First-principles data

formula & symmetry & system & measured & functional & remark & top zone-centre optical mode [cm⁻¹] \\
\hline
hcp Ag & P63/mmc & -1% uniaxial strain along [0001] & - & SCC-DFTB (tight binding) & without LO-TO splitting & 105 \\
orthorhombic ordered Sn$_{0.25}$Si$_{0.75}$O$_2$ & Immm, #71 & - & - & MACE-MPA-0+D3(BJ) (machine-learned potential) & without LO-TO splitting & 933 \\
rhombohedral magnesium metasilicate & R3c, #161 & -1.2% biaxial strain parallel to (0001) & unstrained MgSiO3 (R-3): highest zone-centre phonon 802 cm⁻¹ (powder, 293 K, Raman spectroscopy) & DFT-PBE & without LO-TO splitting & 827 \\
FeSi2 & P4/mmm & - & - & DFT-PBE & without LO-TO splitting & 541 \\
orthorhombic ordered Cd$_{0.2}$Hg$_{0.8}$Se & Imm2, #44 & - & - & DFT-PBEsol & without LO-TO splitting & 183 \\
tetragonal barium titanate & - & - & highest zone-centre phonon 515 cm⁻¹ (single crystal, Raman) & DFT-PBEsol & without LO-TO splitting & 525 \\
rhombohedral nickel bromide & R-3m, #166 & +2.4% biaxial strain parallel to (0001), zero out-of-plane strain & - & PBE+D3(BJ) & without LO-TO splitting & 197 \\
rhombohedral B$_5$NP$_4$ & R3m, #160 & - & - & MACE-MPA-0 (machine-learned potential) & without LO-TO splitting & 810 \\
BiSbI$_6$ & - & nanosheet & - & SevenNet-l3i5+D3(BJ) (machine-learned potential) & without LO-TO splitting & 144 \\
rhombohedral Ag$_2$Co$_3$ & R-3m, #166 & - & - & MACE-MPA-0 (machine-learned potential) & without LO-TO splitting & 210 \\
orthorhombic ordered Ta$_{0.25}$Nb$_{0.75}$Sb & Pmm2, #25 & - & - & PET-MAD-S 1.6 (machine-learned potential) & without LO-TO splitting & 239 \\
tetragonal zirconium germanate & P-4m2, #115 & - & ZrGeO4 (I41/a): highest zone-centre phonon 802 cm⁻¹ (powder, Raman spectroscopy) & rigid-ion Morse (force field) & without LO-TO splitting & 1000 \\
hexagonal TiMoN$_2$ & P-6m2, #187 & - & - & PET-MAD-S 1.6 (machine-learned potential) & without LO-TO splitting & 603 \\
1T-titanium diselenide & - & -0.75% biaxial strain parallel to (0001) & - & DFT (LDA) & without LO-TO splitting & 320 \\
hexagonal V$_3$Mn$_3$Sn$_2$ & P-6m2, #187 & - & - & PET-OMat-S (machine-learned potential) & without LO-TO splitting & 300 \\
2H-zinc sulfide & - & uniaxially strained by +2.4% along [11-20] & unstrained ZnS (F-43m): highest zone-centre phonon 278 cm⁻¹ (at 16 K, by Raman scattering) & DFT (LDA) & without LO-TO splitting & 364 \\